First-principles data

rhombohedral CdZn4Se2Te3 (11-20) surface (space group R3m), thickness t = 6.3 Å; LDA; calculated band gap 1.68 eV
tetragonal Ba2CuWO6 (space group I4/mmm), neutral vacant barium site, 30-atom simulation cell, with respect to the elemental phases; r2SCAN; formation energy 9.16 eV
Ta2V2Cr3W5Mo4 (space group I-42m); vdW-DF-cx (remark: doubtful: it includes the strain energy of another functional's geometry); formation energy -0.01 eV per atom
monoclinic Sr3PtPd8 (space group C2/m), neutral strontium interstitial, 36-atom simulation cell; r2SCAN; density of states within about 0.4 eV of the Fermi level 0.542 states/eV per atom
tetragonal K3CrO8 (space group I-42m), neutral interstitial lithium atom, 24-atom simulation cell; OFR2; net spin moment of the cell 3 μB; largest spin moment on one atom 1.932 μB
AgCu3 (space group P4/mmm), (110) surface, 9.5 Å film; EAM (force field); surface energy 1.16 J/m²
tetragonal PdNi2S4 (space group I4_1/amd), neutral vacant sulfur site, 28-atom simulation cell; N12; density of states within about 0.4 eV of the Fermi level 0.560 states/eV per atom
hexagonal Y3NiPtAg3 (space group P-62c); PBEsol; volume 20.4 Å³ per atom
orthorhombic MgZn2O3 (space group Amm2), substitutional copper on the zinc site (site 3 of 4), 1 out of 8; DSH (remark: doubtful: the k-points may have missed a band edge, or a crossing of bands); calculated widest gap near the Fermi level 4.523 eV; calculated gap between filled and empty levels 4.523 eV [measured: MgZn2O3 (alloy, P63mc): band gap = 3.99 eV (film, optical transmission)]
MgHfPtZn (space group F-43m), (110) surface, 9.1 Å film; SCAN+rVV10 (remark: doubtful: it includes the strain energy of another functional's geometry); surface energy 1.81 J/m²
YMn7O12 (space group Im-3), Pt substituting for Mn (4-fold site), 1 in 14; HSE06 (remark: not the ground state; doubtful: it includes the strain energy of another functional's geometry); substitution energy 3.22 eV
tetragonal NiCuZnAl (110) surface (space group P4mm), thickness t = 8.2 Å; r2SCAN; density of states within about 0.2 eV of the Fermi level 0.376 states/eV per atom
cubic PtCuAl2 (space group Fm-3m), neutral platinum-on-copper antisite, 32-atom simulation cell, with respect to the elemental phases; HSE06 (remark: doubtful: it includes the strain energy of another functional's geometry); formation energy -1.30 eV
rhombohedral In7AlAs8 (space group R3m), neutral vacant arsenic site (site 4 of 8), 48-atom simulation cell; Hartree-Fock; largest spin moment on one atom 0.185 μB
tetragonal V4MoIr5 (space group P4/mmm); PET-OMat-S (machine-learned potential); volume 14.1 Å³ per atom
rhombohedral MgBi2Te4 (space group R-3m); rVV10; lowest optical phonon at the zone centre (negative if imaginary) 28.44 cm⁻¹
rhombohedral Ag2SnGeBr6 (space group R3), substitutional iodine on the bromine site (site 1 of 2), 1 out of 18; r2SCAN; substitution energy 0.37 eV
orthorhombic Ag5Cu4 (010) surface (space group Fmm2), thickness t = 17.6 Å; PBEsol; work function 4.46 eV
monoclinic Hf5S8Se2 (space group C2/m), 2D slab, 1 ML; HISS; calculated smallest direct gap 2.315 eV
monoclinic NaGaAs (001) surface (space group C2/m), thickness t = 14.2 Å; vdW-DF-C09; electron affinity 2.27 eV
wolframite-type ScNbO4 (space group P2/c); GAM (remark: doubtful: it includes the strain energy of another functional's geometry); formation energy -2.66 eV per atom
hexagonal BaIrO3 (space group P6_3mc); r2SCAN; lattice constant a 5.779 Å; lattice constant c 5.094 Å; density 8.512 g/cm³; mean distance to the nearest neighbour 2.189 Å; shortest distance between two atoms 2.023 Å [measured: BaIrO3 (5H, C2/m): density = 9.08 g/cm³ (crystallographic density)]
tetragonal Pt2Ag3 (110) surface (space group P4_2/m), thickness t = 8.9 Å; vdW-DF3-opt1 (remark: doubtful: it includes the strain energy of another functional's geometry); surface energy 1.83 J/m²
Si2Te3 (space group P-31m), sheet, 2 layers; r2SCAN; work function 4.70 eV